formula & symmetry & case & theory & calculated Eg^dir [eV] & measured \\
\hline
CuAgCs2O2 & C2/m & - & HSE06 & 2.423 & - \\
KMgP & P4/nmm & -1.5% biaxial strain in the (110) plane & HSE06@PBE & 2.768 & - \\
RbOH (rubidium hydroxide) & P21/m & +1.6% (001) biaxial strain, out-of-plane dimension fixed & B3LYP & 4.870 & - \\
BC8 carbon & - & - & GW (G₀W₀@PBE) & 3.534 & C (diamond, Fd-3m): smallest direct gap 7.3 eV \\
2H-SnS2 & P-3m1 & +2% uniaxial strain along [1-100], other dimensions held & r2SCAN+D3(BJ) & 1.933 & unstrained SnS2 (CdI2 type (C6), P-3m1): smallest direct gap 2.88 eV (direct transition, optical absorption) \\
CaBe2As2 & P-3m1 & +2% uniaxial strain along [0001], other dimensions held & GW (G₀W₀@PBEsol) & 2.118 & - \\
rock-salt potassium bromide & Fm-3m & - & HSE06@PBE & 5.408 & band gap 7.4 eV \\
VBiLi2O6 & R3 & fixed Li2BiNbO6 cell & PBE0 & 3.236 & - \\
double perovskite BYNO & - & - & WC & 2.932 & band gap 3.8 eV (powder, diffuse reflectance) \\
GaP (gallium(III) phosphide) & Pa-3 & - & HSE06@PBE & 0.871 & GaP (zincblende, F-43m): smallest direct gap 2.8 eV (Γ15v to Γ1c) \\
SiS2 (silicon disulfide) & P42/nmc & - & LDA & 1.698 & - \\
BaSrTi2O6 & Pmm2 & at 3 GPa & GLLB-SC & 4.071 & BaSrTi2O6 (alloy, Pm-3m): smallest direct gap 3.96 eV (film, optical transmittance) \\